Within PBEsol, BaSrO2 (P-6m2) (+2% uniaxial strain along [11-20], other dimensions held) is found to have an energy relative to the unstrained cell of 2.642 meV/atom and a uniaxial stress, positive in tension of 2.508 GPa.

Rh3AgCu2Al2 (Pmmm) was studied in r²SCAN, where its density of states within about 0.2 eV of the Fermi level equals 0.348 states/eV per atom.

Cr3Ge (Fm-3m) was studied in r²SCAN, where its volume equals 13.2 Å³/atom.

Within SevenNet-0 (machine-learned potential), CGa2Sc4 (I4/mmm) (fixed Y4CGa2 cell) (remark: doubtful: it relaxed to a cell whose proportions differ from the given one's by over 8%) is found to have an elastic constant C11 of 67.90 GPa, an elastic constant C12 of 13.59 GPa, an elastic constant C13 of 12.61 GPa, an elastic constant C33 of 27.00 GPa and an elastic constant C44 of -15.76 GPa.

Within r²SCAN, FePtRh (I4mm) ([001], [100] shear strain component = +3.6%) (remark: not the ground state) is found to have a net magnetic moment of 1.50 μB/atom.

Within PBEsol, TlHF2 (R-3m) is found to have a lowest optical phonon at the zone centre (negative if imaginary) of 77.83 cm⁻¹, a mean electronic relative permittivity of 2.469, a long-wavelength refractive index (mean over directions) of 1.571 and a birefringence (extraordinary less ordinary index) of -0.031.

Within PBEsol, Co7Fe2Pt3 (Cm) (-2% isotropic strain within the (001) plane) is found to have a net magnetic moment of 1.48 μB/atom.

Within v2-sregTM, NiTi2W3 (C2) (under 6 GPa pressure) is found to have a computed band gap of 0.00 eV.

Within LDA, As (Pm-3m) is found to have a volume of 20.1 Å³/atom. Measurements on As (R-3m) find a volume of 21.53 Å³/atom (diffraction).

S8TaVW2 (Imm2) was studied in LDA (remark: doubtful: it includes the strain energy of another functional's geometry), where its formation energy equals -1.07 eV/atom.

Within PBEsol, Ga2La (P6/mmm) (-2.4% isotropic strain within the (11-20) plane) is found to have a density of states within about 0.2 eV of the Fermi level of 0.609 states/eV per atom, a mean Fermi velocity of 4.331 10⁵ m/s, an energy relative to the unstrained cell of 13.83 meV/atom and a mean in-plane stress, positive in tension of -4.043 GPa.

Ge2PbSi (Amm2) was studied in WC, where its formation energy equals 0.21 eV/atom.